Compound, Space group, System, Functional, Remark, Result, lab value
WSiGe, Pmmn, "(010) surface, 4.0 Å thick layer", DFT (PBEsol), doubtful: it includes the strain energy of another functional's geometry, surface energy per unit area 2.12 J m-2, -
1T-chromium ditelluride, -, -, r²SCAN+rVV10, -, magnetic moment 0.85 Bohr magnetons per atom, saturation moment per atom = 0.5667 μB
β-manganese monoboride, -, "(001) surface, 6.2 Å thick layer", DFT (PBE), -, average nearest-neighbor distance 1.923 Å; film thickness t from the outermost nuclear positions 4.983 Å; shortest interatomic distance 1.703 Å, -
diarsenic trisulfide (As₂S₃), P1̄, "2D form, 2-layer-thick film", PBE+D3(BJ), -, ionization potential 5.52 eV, -
TaCr2, P63/mmc, "(10-10) surface, 4.2 Å film", r2SCAN meta-GGA, doubtful: it includes the strain energy of another functional's geometry, surface energy per unit area 3.50 J m-2, -
HfWO4, Pmn21, -, r2SCAN meta-GGA, -, DOS within ~0.4 eV of EF 0.345 states/eV per atom, -
WSSe, R3m, "sheet, 1 layer", HSE06@PBE, -, calculated Eg (direct) 2.345 eV, "WSSe (alloy, P63/mmc): optical gap = 1.77 eV (1 layer, micro-photoluminescence peak)"
AlGa₃P₂As₂, Cm, "(010) surface, 7.9 Å thick layer", HSE06@PBE, -, calculated Eg (direct) 2.261 eV, -